Calculations on monoclinic Bi1 I1 Mn1 Se2 (No. 12) with SCAN (remark: doubtful: the k-points may have missed a band edge, or a crossing of bands) yield a calculated band gap of 1.03 eV.

With PBE, we obtain for a (10-10) slab of wurtzite zinc(II) oxide (film thickness 5.7 Å) a calculated band gap of 1.32 eV. Measurements on bulk ZnO (P63mc) find a band gap of 3.2 eV (bulk).

Calculations on monoclinic Al3 As3 Ga2 P2 (No. 8) with HSE06@PBE yield a calculated band gap of 2.12 eV.

With PBEsol, we obtain for monoclinic Ge1 Sn1 Te2 (No. 8) a calculated band gap of 0.22 eV.

With GW (G₀W₀@PBE), we obtain for monoclinic O8 Sc1 Ta2 Y1 (No. 3) a calculated band gap of 5.90 eV.

Calculations on AlTaO4 (Cmc21) with r2SCAN yield a calculated band gap of 3.85 eV.

Calculations on a free-standing 2D crystal of skippenite (Bi$_{2}$Se$_{2}$Te) (No. 166) (1-layer) with PBE+D3(BJ) yield a calculated band gap of 1.18 eV. As measured, bulk Bi2Se2Te (alloy, R-3m) has a band gap of 0.25 eV (ARPES at 10-80 K).

With PBE, we obtain for a (11-20) slab of rhombohedral Mg1 Pb1 S1 Se1 (No. 160) (film thickness 4.0 Å) a calculated band gap of 2.48 eV.

With PBE+D3(BJ), we obtain for a (100) slab of tetragonal As1 Ga3 N2 (No. 119) (film thickness 7.0 Å) a calculated band gap of 0.00 eV.

With PBE+rVV10L, we obtain for a (11-20) slab of rhombohedral Co1 Cu1 (No. 166) (film thickness 5.0 Å) a calculated band gap of 0.00 eV.

Calculations on rhombohedral Mg1 O2 Zn1 (No. 160) with HSE06 yield a calculated band gap of 3.08 eV. Measurements on Mg0.5Zn0.5O (alloy) find a band gap of 4.5 eV (film).

Calculations on a (100) slab of monoclinic Al2 B3 N5 (No. 5) (film thickness 12.5 Å) with HSE06@PBE yield a calculated band gap of 4.96 eV.

With r2SCAN, we obtain for cubic O6 Pb2 Sn1 Ti1 (No. 225) a calculated band gap of 3.09 eV.

With PBEsol, we obtain for a free-standing 2D crystal of Bi1 Sb1 Se1 Te2 a calculated band gap of 0.79 eV.

Calculations on the (100) surface of alpha-cristobalite SiO2 (P41212) (10.1 Å film) with revTPSS yield a calculated band gap of 2.57 eV. Measurements on bulk SiO2 (phase not stated) find a band gap of 9.0 eV (indirect).

Calculations on a (100) slab of orthorhombic Si2 Ti1 Zr1 (No. 31) (film thickness 3.7 Å) with r2SCAN yield a calculated band gap of 0.00 eV.

Calculations on RuFeCoSi (F-43m) with PBE yield a calculated band gap of 0.00 eV.

Calculations on a (11-20) slab of rhombohedral TlBiS$_{2}$ (thallium bismuth sulfide) (No. 166) (film thickness 8.3 Å) with HSE06@PBE yield a calculated band gap of 2.19 eV. Measurements on bulk TlBiS2 (R-3m) find a band gap of 0.4 eV.

With HSE06@PBE, we obtain for a (100) slab of matlockite-type SrFBr (film thickness 10.5 Å) a calculated band gap of 5.33 eV.

With revPBE+D3(BJ), we obtain for a (010) slab of orthorhombic Ge1 O4 Pb1 (No. 65) (film thickness 6.9 Å) a calculated band gap of 0.39 eV.

With HSE06, we obtain for a (11-20) slab of rhombohedral Ge1 Se1 Sn1 Te1 (No. 160) (film thickness 19.1 Å) a calculated band gap of 0.81 eV.

Calculations on tetragonal C1 N3 Nb3 Ta1 (No. 99) with PBE yield a calculated band gap of 0.00 eV.

Calculations on a free-standing 2D crystal of rhombohedral Bi2 Mn1 Te4 (No. 166) (layer count 2) with PBE+D3(BJ) yield a calculated band gap of 0.46 eV. As measured, Bi2 Mn1 Te4 (R-3m) has a band gap of 0.06 eV (film, 2 layers, 7 eV laser ARPES).

With WC, we obtain for orthorhombic Br1 Cl5 Cs2 Ge1 Sn1 (No. 47) a calculated band gap of 0.25 eV.

Calculations on tetragonal Cd1 Mg1 Se2 (No. 122) with RPBE yield a calculated band gap of 1.80 eV.

With HSE06@PBE, we obtain for a free-standing 2D crystal of tetragonal Ge1 O4 Sn3 (No. 107) (layer count 2) (remark: doubtful: the step to a band edge, which was taken from another method's bands, may not hold here) a calculated band gap of 2.00 eV.

Calculations on trigonal Ge3 Si1 (No. 156) with HSE06 yield a calculated band gap of 0.66 eV.

With PBE, we obtain for CdSnSiGeO7 (P1) a calculated band gap of 2.10 eV.

Calculations on a (110) slab of B2 cesium bromide (film thickness 18.0 Å) with HSE06@PBE yield a calculated band gap of 5.08 eV. In the lab, bulk CsBr (Pm-3m) shows a band gap of 7.3 eV.

Calculations on Al4P2SbAs (Pm) with mBJ yield a calculated band gap of 1.18 eV.

With HSE06@PBE, we obtain for a (100) slab of tetragonal Al4 Ga1 P5 (No. 82) (film thickness 17.3 Å) a calculated band gap of 1.53 eV.

With B3PW91, we obtain for AlSb (F-43m) a calculated band gap of 2.28 eV. Experiment gives it a band gap of 1.6 eV.